inverse perovskite Ca3SnO
functional: HSE06 hybrid DFT
E_f: -1.7 eV per atom

Mg3HgSe4 [P-43m]
functional: r²SCAN+rVV10
E_f: -1.1 eV per atom

RbPO3 [P21/c]
functional: r²SCAN+rVV10
E_f: -2.5 eV per atom
experimental value: formation enthalpy -1237 kJ/mol (298.15 K, National Bureau of Standards evaluation of decomposition pressures)

barium samarium cobalt oxide BaSm2CoO5 [Immm, #71]
functional: r²SCAN+U
E_f: -3.1 eV per atom

K4MnBr6 [R-3c]
functional: r2SCAN meta-GGA
E_f: -1.8 eV per atom

hafnium nitride Hf4N3 [R3m, #160]
functional: DFT (PBEsol)
E_f: -1.6 eV per atom

LiCaAl3N4 [I41/a]
functional: r2SCAN meta-GGA
E_f: -1.4 eV per atom

In3AsS2 [Immm, #71]
functional: r²SCAN+rVV10
E_f: -0.5 eV per atom

orthopyroxene magnesium metagermanate
functional: DFT-LDA
E_f: -2.5 eV per atom
experimental value: MgGeO3 (phase not stated): formation enthalpy -1208.3 kJ/mol (298 K)

praseodymium nitride Pr4N3 [R-3m, #166]
functional: r2SCAN meta-GGA
E_f: -1.3 eV per atom

intermetallic CaMgBi2 [P4/nmm, #129]
functional: r²SCAN+rVV10
E_f: -0.6 eV per atom

AlNb3O9 [Pmc21]
functional: r2SCAN meta-GGA
E_f: -2.9 eV per atom

intermetallic LaScPt [P4/nmm, #129]
functional: r2SCAN meta-GGA
E_f: -1.0 eV per atom

copper zinc indium sulfide CuZn3InS5 [P1, #1]
functional: r²SCAN+rVV10
E_f: -0.8 eV per atom

holmium tungsten boride HoWB4 [Pbam, #55]
functional: r2SCAN meta-GGA
E_f: -0.7 eV per atom

Ag2HgSnTeSe3 [Cm, #8]
functional: r²SCAN+rVV10
E_f: -0.2 eV per atom